Calculated properties

G0W0@HSE06 predicts that pyrophanite (MnTiO3) (lattice parameters and atomic positions from r2SCAN+U) has a calculated least direct gap of 4.24 eV.
Experimentally, KY(TeO3)2 (Pnma) has a = 13.563, b = 5.991, c = 8.56 Å (298 K, diffraction, on the paper's own axes). revPBE predicts that KY(TeO3)2 in Pnma has a lattice constant a of 14.233 Å, a lattice constant b of 6.097 Å and a lattice constant c of 9.235 Å.
Measurements on BaSnO3 (Pm-3m) find a bulk modulus of 145.87 GPa (ceramic, 298 K, 95% dense, derived from measured E and G). PBEsol, Reuss's bound at 300 K, on the crystal relaxed again in that gives cubic BaSnO3 a bulk modulus of 143 GPa.
Experiment gives RbH (Fm-3m) a formation enthalpy of -55 kJ/mol, or -0.285 eV/atom (rock salt, 298 K). vdW-DF-cx gives rock-salt RbH in Fm-3m a formation energy of -0.24 eV/atom.
As measured, ZnWO4 (P2/c) has a refractive index of 2.2. r²SCAN predicts that monoclinic ZnWO4 (remark: of the electrons alone, at long wavelengths) has a refractive index of 2.21 and a birefringence of 0.160.
Experiment gives CeMoO4Cl (Pc) a volume of 15.71 Å³/atom (297 K, diffraction). r2SCANh predicts that CeMoO4Cl in Pc has a volume of 15.7 Å³/atom.
RPBE predicts that cubic SiP2O7 in Pa-3 (remark: the highest of several) has a LO phonon at Γ of 1271 cm⁻¹.
When NaBH4 (P42/nmc) is measured, the bulk modulus is 22.2 GPa (tetragonal). RPA predicts that NaBH4 in P42/nmc (on the r2SCAN structure) (remark: on PBEsol's orbitals, and not r²SCAN's) has a bulk modulus of 22 GPa.
RPBE predicts that TmFeO3 in Pnma (remark: 4f moments left out) has a spin moment of Fe of 3.60 μB.
revPBE predicts that Heusler Pd2HfIn has a formation energy of -0.66 eV/atom.
In experiments on Al (Fm-3m), the C44 is 28 GPa (fcc, single crystal, 300 K, literature measurements). r2SCAN+rVV10 gives Al an elastic constant C33 of 146 GPa, an elastic constant C44 of 48.5 GPa and an elastic constant C66 of 48.5 GPa.
BEEF-vdW gives CsCl-type GdRh a spin moment of Gd of 6.97 μB and a spin moment of Rh of 0.10 μB.